When V6MoMn (Cmmm) is calculated with SevenNet-0 (machine-learned potential), the volume is 13.4 Å³ per atom. We ran HSE06 on a nickel atom occupying a gold lattice site in NaAuO₂ (Cmcm) (substitution level 1/8) (remark: doubtful: it includes the strain energy of another functional's geometry) and found that its substitution energy is -2.16 eV. When Nb substituting for Pd in Pd2In3 (P-3m1) (1 in 12) is calculated with HSE06 (remark: doubtful), the substitution energy is 2.88 eV. We ran HSE06 on an arsenic atom occupying a bismuth lattice site in Au₃Sn₂Bi₂ (C2/m) (x_As = 12.5%) and found that its density of states within about 0.4 eV of the Fermi level is 0.338 states/eV per atom. When BTeS (P1̄) is calculated with PET-MAD-S 1.6+D3(BJ) (machine-learned potential), the volume is 26.5 Å³ per atom. When a (112̄0)-oriented BaMgAuAg surface (R3m) (film 7.1 angstroms in thickness) is calculated with HSE06 (remark: doubtful), the density of states within about 0.2 eV of the Fermi level is 0.458 states/eV per atom. We ran mBEEF on the (100) surface of Mg3ZnO4 (Imm2) (8.7 Å film) and found that its ionization potential is 5.48 eV. When hcp Ag (P6₃/mmc) is calculated with optB88-vdW, the density of states within about 0.4 eV of the Fermi level is 0.273 states/eV per atom. We ran HSE06 on a lead atom occupying an indium lattice site in Cu₆InO₈ (Fm3̄m) (substitution level 1/4) and found that its substitution energy is 1.88 eV. We ran r2SCAN+rVV10 on a gallium atom occupying a silicon lattice site (9-fold site) in LaNi₆Si₄ (P6̄m2) (substitution level 1/12) and found that its density of states within about 0.4 eV of the Fermi level is 0.538 states/eV per atom. When a two-dimensional crystal of SrThBr₆ is calculated with N12, the electron affinity is 4.27 eV. When TiCo2 (Pnma) is calculated with MACE-MPA-0 (machine-learned potential), the volume is 12.2 Å³ per atom. Experiment gives TiCo2 (Fd-3m) a volume of 12.55 Å³/atom (diffraction). We ran HSE06 on a (112̄0)-oriented Cd₂Zn₂S₃Te surface (R3m) (film 8.1 angstroms in thickness) and found that its ionization potential is 6.05 eV. We ran HSE06 on Ba substituting for Sr (14-fold site) in Sr3Pd (Cmcm) (1 in 18) and found that its substitution energy is 0.02 eV. When a magnesium atom occupying a tin lattice site in cubic BaSnO₃ (substitution level 1/8) is calculated with r²SCAN (remark: doubtful), the substitution energy is 1.79 eV. When a (112̄0)-oriented Zr₂ZnN surface (R3̄m) (film 8.1 angstroms in thickness) is calculated with PBEsol, the computed band gap is 0.00 eV.